First-principles data

PBEsol predicts that corundum V2O3 (R-3c) has a net magnetic moment μ of 0.43 μB per atom.

PBEsol predicts that MoGeO2 (#166) (-3% strain along [11-20], no Poisson relaxation) has a ⟨vF⟩ of 6.344 10⁵ m/s and a uniaxial stress σ (positive in tension) of -9.418 GPa.

rMS-RPBEl gives CsRbPb2Cl6 (#31) (remark: doubtful: it relaxed to a cell whose proportions differ from the given one's by over 8%) a hole effective mass (harmonic mean over directions) of 3.702 m_e.

rVV10 gives Cd3GeI8 (#166) (biaxial ε∥ = +0.5%, (0001) plane) a mean atomic volume of 37.0 Å3/atom.

r²SCAN0 gives CdAl4As4S (R3m) (+0.5% biaxial strain in the (10-10) plane) a calculated bandgap energy of 3.05 eV.

PBEsol gives GeSiC (#156) (under 3 GPa pressure) a calculated bandgap energy of 0.00 eV.

HSE12 gives Cd2ZnSeTe2 (#156) a calculated smallest valence-to-conduction band gap at the same k-point of 1.601 eV.

PBEsol gives NaGaGeO4 (#82) (remark: without LO-TO splitting) a highest-frequency Γ mode without LO–TO splitting of 812 1/cm.

PET-OMat-S (machine-learned potential) predicts that MgCuNiAl (#216) (remark: without LO-TO splitting) has a highest-frequency Γ mode without LO–TO splitting of 316 1/cm.

MACE-MPA-0 (machine-learned potential) predicts that Ca6InGaO2 (#225) (under 1 GPa pressure) has a mean atomic volume of 22.6 Å3/atom.

PBEsol predicts that Cs2Pt3Se4 (Fmmm) has a mean atomic volume of 28.7 Å3/atom.

PET-OMAD-S (machine-learned potential) predicts that BeZnTeS (#8) has a mean atomic volume of 20.4 Å3/atom.

PBEsol predicts that ZrAg5 (#189) has a mean atomic volume of 17.4 Å3/atom.

GW (G₀W₀@r²SCAN) predicts that SbSe2S3F (#1) has a calculated bandgap energy of 1.49 eV.

r²SCAN+rVV10 predicts that Zn3Ag (#187) (remark: doubtful) has a mean density of states in a window of roughly ±0.2 eV centred on EF of 0.201 states/eV per atom and a ⟨vF⟩ of 12.13 10⁵ m/s.

PBEsol gives YNi4Si (#65) a heat of formation of -0.64 eV per atom.

HSE06 gives CoPt3O6 (#65) (under 8 GPa pressure) (remark: not the ground state) a calculated bandgap energy of 1.34 eV.

GW (G₀W₀@HSE06) predicts that 2H-SiC (#186) (uniaxial strain ∥ [1-100]: +1.2%) has a calculated bandgap energy of 3.51 eV. Measurements on unstrained SiC (2H, P63mc) find a band gap of 3.2 eV.

PBEsol predicts that LaAg5 (#191) has a mean density of states in a window of roughly ±0.2 eV centred on EF of 0.617 states/eV per atom, a polycrystalline shear modulus in the Voigt-Reuss-Hill approximation of 31.23 GPa, a Hill-averaged Young's modulus of 84.26 GPa, an elastic tensor component C11 of 135.6 GPa, an elastic tensor component C12 of 69.37 GPa and an elastic tensor component C13 of 69.36 GPa.

PBEsol predicts that EuMn2Sb2 (#156) has a heat of formation of -0.26 eV per atom.

r2SCAN gives ZnO (#160) (uniaxial strain ∥ [0001]: +1.5%) a mean atomic volume of 11.9 Å3/atom. Measurements on unstrained ZnO (P63mc) find a volume of 11.90 Å³/atom (293 K, diffraction).

r2SCAN gives CuAu-ordered CuInS2 a hole effective mass (harmonic mean over directions) of 0.224 m_e. As measured, CuInS2 (roquesite, I-42d) has a hole mass of 1.3 m_e (Hall effect).

HSE06 predicts that ilmenite-type MgSnO3 has a calculated bandgap energy of 4.52 eV. As measured, MgSnO3 (phase not stated) has an optical gap of 3.38 eV (film, direct allowed, spray-deposited from 1:1 Mg:Sn solution, annealed at 500 C, Tauc plot).

HSE06 predicts that Nb2MoCo (P4/mmm) (+3.6% uniaxial strain along [001]) has a mean density of states in a window of roughly ±0.2 eV centred on EF of 0.547 states/eV per atom, a spin polarization ratio near the Fermi energy of 49.24 %, a maximum spin magnetic moment on a single atom of 1.910 μ_B, an elastic strain energy of 17.25 meV/atom and a uniaxial stress σ (positive in tension) of 8.881 GPa.

PET-OMat-S+D3(BJ) (machine-learned potential) gives In3GaSe2S2 (#160) (+3% strain along [11-20], no Poisson relaxation) (remark: without LO-TO splitting) a highest-frequency Γ mode without LO–TO splitting of 275 1/cm.

SevenNet-0 (machine-learned potential) gives Ti2CSb (P63/mmc) a bulk modulus B0 of 138 GPa.

HSE06+D3(BJ) gives Hf2Se4I3Br (#1) a mean atomic volume of 29.1 Å3/atom.

r2SCAN gives Cd3HgSe2STe (#8) a hole effective mass (harmonic mean over directions) of 0.182 m_e, a Γ-point frequency of the computational cell's topmost phonon branch of 250.3 1/cm and a mixing enthalpy with respect to Cm Cd3HgSe3Te and Cm Cd3HgS3Te of 0.531 meV/atom.

TPSS gives KH2PO3S (#8) (remark: doubtful: it includes the strain energy of another functional's geometry) a heat of formation of -1.48 eV per atom.

optB86b-vdW predicts that WV4C5 (P-6m2) (on the lattice of WMo4C5) has a mean density of states in a window of roughly ±0.2 eV centred on EF of 0.732 states/eV per atom, a spin polarization ratio near the Fermi energy of -16.50 % and a maximum spin magnetic moment on a single atom of 0.637 μ_B.

r2SCAN predicts that LuAuO2 (#194) has a mean atomic volume of 15.6 Å3/atom.

RPA@r²SCAN gives CdHgSe2 (#123) a heat of formation of -0.36 eV per atom.